First-principles data

## Cu2Sb-type manganese aluminum germanide in P4/nmm, uniaxially strained by +1% along [100]
DFT (r2SCAN) results
remark: doubtful
E(ε) − E(0): 0.540 meV atom⁻¹
uniaxial stress (tension positive): 1.244 GPa

## Na2IrF6 in P-31m, -0.5% biaxial strain in the (0001) plane
DFT (r2SCAN) results
volume per atom: 13.1 Å³/atom

## dipotassium cyanamide (K$_{2}$CN$_{2}$) in I4/mmm
rSCAN results
calculated E$_{gap}$: 2.49 eV

## CuAg$_{3}$Hg$_{2}$Si$_{2}$S$_{8}$ in P1, under 1 GPa pressure
AM05 results
calculated minimum direct band gap: 0.832 eV

## Cd$_{5}$Hg$_{2}$Se$_{7}$ in R3m
PET-MAD-S 1.6 (machine-learned potential) results
bulk modulus B$_{0}$: 48 GPa

## MnFe$_{3}$N$_{4}$ in Pmm2
MACE-MPA-0 (machine-learned potential) results
energy relative to the I$\bar{4}$2m ordering: -7.834 meV atom⁻¹

## Ag$_{2}$CdSiS$_{2}$Se$_{2}$ in C2, uniaxially strained by +1.6% along [010]
B3LYP results
calculated minimum direct band gap: 2.115 eV

## CuZn$_{2}$AlTe$_{4}$ in Ama2
optB86b-vdW results
remark: doubtful: it includes the strain energy of another functional's geometry
formation energy from the elements: -0.35 eV per atom

## Mn$_{2}$CoNi$_{9}$ in P4/mmm
MACE-MPA-0 (machine-learned potential) results
volume per atom: 11.3 Å³/atom

## carbonyl sulphide (COS) in R3m, (10$\bar{1}$0) in-plane biaxial strain of -1%
HSE06+D3 results
volume per atom: 22.6 Å³/atom

## Na$_{2}$SiMoN$_{4}$ in I$\bar{4}$, (001) in-plane biaxial strain of +4.5%
HISS results
remark: doubtful
harmonic mean of the directional hole effective masses: 1.828 mₑ

## MgHg$_{6}$S$_{7}$ in R3m
TM results
remark: doubtful: it includes the strain energy of another functional's geometry
formation energy from the elements: -0.31 eV per atom

## TiMnTe$_{4}$ in C2/m, +1.6% biaxial strain parallel to (100), zero out-of-plane strain
rev-vdW-DF2 results
magnetic moment per atom: 0.51 μB/atom

## barium cuprate (BaCuO$_{2}$) in Cmmm, uniaxial ε_[010] = +1.6%, ε$_{⊥}$ = 0
DFT (PBEsol) results
E(ε) − E(0): 2.886 meV atom⁻¹
uniaxial stress (tension positive): 3.820 GPa

## CrV$_{2}$CN$_{2}$ in Fmmm
PBEsol+DMFT results
highest long-lived on-site d-electron moment in the paramagnetic (PM) phase: 0.804 μB
max. instantaneous d moment: 2.032 μB
mass enhancement m*/m: 1.641

## HfCr3Al2C2 in P3m1
hybrid DFT (HSE06) results
formation energy from the elements: 0.15 eV per atom

## Ca$_{2}$GaSe$_{4}$ in P2$_{1}$/c
DFT (PBEsol) results
density ρ: 4.444 g/cm^3
mean nearest-neighbour (NN) spacing: 2.542 Å
unit-cell edge length a: 12.70 Å
unit-cell edge length b: 5.916 Å
unit-cell edge length c: 18.68 Å
cell angle beta (conventional cell): 97.38 degrees

## NaVBr$_{6}$ in F$\bar{4}$3m
hybrid DFT (HSE06) results
calculated E$_{gap}$: 1.17 eV

## Mg$_{4}$IrPtAl$_{2}$ in P$\bar{6}$m2, (0001) in-plane biaxial strain of -2%
DFT (LDA) results
remark: doubtful
near-Fermi-level density of states (DOS, window half-width ≈ 0.2 eV): 0.368 states/eV per atom

## AuCuFe$_{2}$O$_{4}$ in P$\bar{6}$m2, (0001) in-plane biaxial strain of +1.2%
PET-OMat-S (machine-learned potential) results
E(ε) − E(0): 2.452 meV atom⁻¹
mean in-plane normal stress in the tension-positive convention: 2.592 GPa

## ordered Cd$_{0.8}$Zn$_{0.2}$S in I$\bar{4}$m2
DFT (PBEsol) results
wavenumber of the lowest-lying optical phonon at the Brillouin zone centre (negative if imaginary): 44.40 cm-1
onset of the high-absorption region (α ≥ 10/μm): 2.728 eV
reflectance at 589 nm: 21.48 %
589 nm refractive index: 2.699
193 nm refractive index: 2.061
extinction coefficient k at 193 nm: 1.822

## Ca$_{2}$MgPt$_{4}$Ge$_{3}$ in P$\bar{4}$m2
PET-OMat-S (machine-learned potential) results
formation energy from the elements: -0.82 eV per atom

## Sc$_{6}$UO$_{12}$ in R$\bar{3}$
PBEsol+SOC results
harmonic mean of the directional hole effective masses: 3.025 mₑ

## orthorhombic potassium metaaluminate
DFT (PBEsol) results
volume per atom: 14.2 Å³/atom
experimental value: volume 14.35 Å³/atom (300 K, diffraction)

## Mn$_{4}$NiC$_{2}$As in P$\bar{6}$m2, (11$\bar{2}$0) in-plane biaxial strain of +0.8%
DFT (PBEsol) results
calculated E$_{gap}$: 0.00 eV

## RuPtNi$_{2}$Ge$_{2}$ in P4mm
SCAN+rVV10 results
remark: doubtful: it includes the strain energy of another functional's geometry
formation energy from the elements: -0.33 eV per atom

## W2VSe6 in Cm
r²SCAN+D3(BJ) results
volume per atom: 20.2 Å³/atom

## Au8Ag in I4/mmm, +1% uniaxial strain along [110]
PET-OMat-S (machine-learned potential) results
E(ε) − E(0): 0.151 meV atom⁻¹
uniaxial stress (tension positive): 0.338 GPa

## C8H4As2 in P21/c, at 1.5 GPa
r²SCAN+D3(BJ) results
remark: doubtful: the cell isn't fully relaxed
volume per atom: 13.1 Å³/atom

## Pt$_{2}$Ni$_{3}$In$_{4}$ in P3m1
DFT (PBEsol) results
wavenumber of the lowest-lying optical phonon at the Brillouin zone centre (negative if imaginary): 59.89 cm-1

## RhBi2 in C2/m
DFT (PBEsol) results
wavenumber of the lowest-lying optical phonon at the Brillouin zone centre (negative if imaginary): 58.83 cm-1

## Ag$_{6}$Ge$_{2}$O$_{7}$ in P2$_{1}$, uniaxially strained by +2% along [001]
hybrid DFT (HSE06) results
volume per atom: 15.2 Å³/atom
experimental value: unstrained Ag6Ge2O7 (P21): volume 14.50 Å³/atom (diffraction)